According to HISS, Pb substituting for Sn in Be2Sn2PAs3 in C2 (10% Pb) has a theoretical widest gap near the Fermi level of 1.548 eV and a theoretical gap between filled and empty levels of 1.548 eV. At the rVV10 level, neutral copper in an interstitial position (Cu_i) in monoclinic MnGeCl4 in No. 12 (calculated in a cell of 36 atoms) shows a theoretical widest gap near the Fermi level of 1.493 eV and a theoretical gap between filled and empty levels of 0.000 eV. According to HSE06, a selenium-for-phosphorus substitution (Se_P) (site 4 of 8) in rhombohedral ordered In0.75Ga0.25P in No. 160 (substitution level 1/24) has a theoretical widest gap near the Fermi level of 1.070 eV and a theoretical gap between filled and empty levels of 0.000 eV. When In0.75Ga0.25P (P63mc) is measured, the band gap is 1.6 eV (nanostructure, 10 K, photoluminescence assigned to band-to-band emission). At the HSE06 level, a calcium-for-strontium substitution (Ca_Sr) (4-fold site) in tetragonal Sr2CuInO3S in No. 129 (substitution level 1/8) shows a theoretical widest gap near the Fermi level of 2.025 eV and a theoretical gap between filled and empty levels of 2.025 eV. Measurements on undoped Sr2CuInO3S (P4/nmm) find a band gap of 2.29 eV (powder, diffuse reflectance).